indium gallium aluminum antimonide InGa₂AlSb₄ (Fmm2)
functional: DFT-PBEsol
average volume per atom: 30.2 Å3/atom

barium strontium copper oxide Ba₃SrCu₄O₈ (Cm), +2% equibiaxial strain in (010)
functional: DFT-r2SCAN
average volume per atom: 16.4 Å3/atom

cadmium zinc sulfide Cd₃ZnS₄ (R3̄m), 8 GPa
functional: PBEsol+D3
average volume per atom: 17.1 Å3/atom

Ag7Zn3 (C2/m), -3% biaxial strain in the (001) plane
functional: PET-OMAD-S (machine-learned potential)
average volume per atom: 15.5 Å3/atom

Sc4Sb3Se (Cmmm), +0.5% biaxial strain in the (001) plane
functional: PET-OMAD-S (machine-learned potential)
average volume per atom: 23.4 Å3/atom

intermetallic Ta₈Sn (I4/mmm)
functional: DFT-r2SCAN
average volume per atom: 18.4 Å3/atom

intermetallic Co₃PtCu (R3m), 2.5 GPa
functional: SevenNet-0 (machine-learned potential)
average volume per atom: 12.2 Å3/atom

Pd6BiAs (R-3m), +0.75% uniaxial strain along [0001]
functional: MACE-MPA-0 (machine-learned potential)
average volume per atom: 16.9 Å3/atom

magnesium cadmium mercury telluride Mg₄CdHgTe₆ (P1)
functional: DFT-r2SCAN
average volume per atom: 34.2 Å3/atom

CaYB₂S₆ (R3̄)
functional: DFT-PBEsol
average volume per atom: 22.2 Å3/atom

CuInSbTe₄ (Imma)
functional: DFT-PBEsol
average volume per atom: 29.8 Å3/atom

Ti4O5 (I4/m), +2% biaxial strain in the (001) plane
functional: SevenNet-0 (machine-learned potential)
average volume per atom: 10.5 Å3/atom

Mn2Al2Si (P-3m1)
functional: DFT-HSE06
remark: doubtful
average volume per atom: 15.8 Å3/atom

Cl (Cmce)
functional: r2SCAN+D3(BJ)
average volume per atom: 26.0 Å3/atom
measured: volume 28.86 Å³/atom (113 K, diffraction)

niobium cobalt selenide NbCoSe₂ (P4̄m2), +3.6% equibiaxial strain in (001)
functional: rVV10
average volume per atom: 22.4 Å3/atom

Y3LuTe2SeS (Pm)
functional: MACE-MPA-0 (machine-learned potential)
average volume per atom: 25.6 Å3/atom

C₁₄H₁₄N₄O₄ (P1̄), +1.5% equibiaxial strain in (001)
functional: rVV10
average volume per atom: 9.3 Å3/atom
measured: unstrained C14H14N4O4 (P-1): volume 9.93 Å³/atom (298 K, diffraction)

scandium antimonide ScSb (P4/mmm)
functional: PET-OMat-S (machine-learned potential)
average volume per atom: 23.6 Å3/atom
measured: ScSb (Fm-3m): volume 25.14 Å³/atom (diffraction)

intermetallic HfZrAg (I4mm)
functional: DFT (LDA)
average volume per atom: 19.6 Å3/atom

intermetallic CsSrBi (P4/nmm), 3 GPa
functional: DFT-HSE06
average volume per atom: 43.6 Å3/atom

intermetallic Co₂Al₅ (P6₃/mmc), -0.8% equibiaxial strain in (112̄0)
functional: EAM (force field)
remark: doubtful: the cells may differ in a second way, such as a distortion that only some of them made, so their differences needn't come from the stated change
average volume per atom: 13.9 Å3/atom
measured: unstrained Co2Al5 (P63/mmc): volume 13.67 Å³/atom (diffraction)

magnesium hafnium zirconium nitride Mg₂HfZrN₄ (P2/m), +1% equibiaxial strain in (001)
functional: DFT-r2SCAN
average volume per atom: 11.5 Å3/atom

SnGe₆Se₃S₂Te₂ (Imm2), 2 GPa
functional: DFT-PBEsol
average volume per atom: 22.3 Å3/atom

lanthanum bismuth aluminum oxide La₂BiAlO₆ (I4/m)
functional: SCAN+rVV10
average volume per atom: 13.5 Å3/atom

C₈H₆Br₄ (P1̄)
functional: DFT (LDA)
average volume per atom: 13.1 Å3/atom
measured: volume 14.70 Å³/atom (100 K, diffraction)

K2CdSnI6 (R3), +2% biaxial strain in the (0001) plane
functional: DFT-HSE06
average volume per atom: 43.8 Å3/atom

intermetallic Sc₅RhNi₄ (P4/mmm)
functional: SevenNet-l3i5 (machine-learned potential)
average volume per atom: 16.1 Å3/atom

Np (Pnma)
functional: CHGNet 0.3.0 (machine-learned potential)
average volume per atom: 18.4 Å3/atom
measured: volume 19.22 Å³/atom (diffraction)

Ta2Au (Fmmm)
functional: vdW-DF-cx
average volume per atom: 17.3 Å3/atom

tin platinum telluride SnPt₃Te₈ (P3̄m1), +1% equibiaxial strain in (0001)
functional: rev-vdW-DF2
average volume per atom: 26.6 Å3/atom

double perovskite Cs₂NaInBr₆
functional: DFT-r2SCAN
average volume per atom: 34.9 Å3/atom

γ′-Ni₃Al (Pm3̄m), uniaxially strained by +1.6% along [111]
functional: EAM (force field)
average volume per atom: 11.1 Å3/atom